Calculated properties

[optB86b-vdW] Zr4Si2CN (#164): mean atomic volume = 15.7 Å³/atom
[HSE12] TaWCN (#25): calculated electronic band gap = 0.00 eV
[PBEsol] V3S2Se3Te (#8): total magnetic moment per atom = 0.26 Bohr magnetons per atom
[PBEsol] TaW2N3 (#123): elastic stiffness constant C33 = 770.8 GPa, elastic stiffness constant C44 = 173.1 GPa, Hill-averaged Poisson ratio = 0.244, longitudinal sound speed in the polycrystalline material = 6.748 km/s, aggregate shear-wave velocity V_S = 3.928 km/s, Debye characteristic temperature from elastic data = 571.3 K
[r2SCAN] BaZnGe (#194) (remark: without LO-TO splitting): top zone-centre optical mode = 190 cm⁻¹
[r2SCANh] SnSi3 (Cm), +3% biaxial strain in the (001) plane: calculated minimum direct band gap = 1.161 eV
[PBEsol] SnCSi (Imm2), -1.2% biaxial strain in the (001) plane: mean atomic volume = 16.8 Å³/atom
[MACE-MPA-0 (machine-learned potential)] cubic perovskite BaNbO3 (#221): mean atomic volume = 14.3 Å³/atom [measured: volume = 13.18 Å³/atom (diffraction)]
[evGW@r2SCAN] Tl2SCl4IBr (#107): calculated minimum direct band gap = 3.610 eV
[WC] KCuO (#139), (001) plane strained biaxially by +3%: calculated minimum direct band gap = 1.131 eV
[HSE06] AlPSSe3 (P1): calculated minimum direct band gap = 2.754 eV
[HSE06] MgAl2O4 (Cmcm), -0.5% uniaxial strain along [001]: calculated minimum direct band gap = 7.169 eV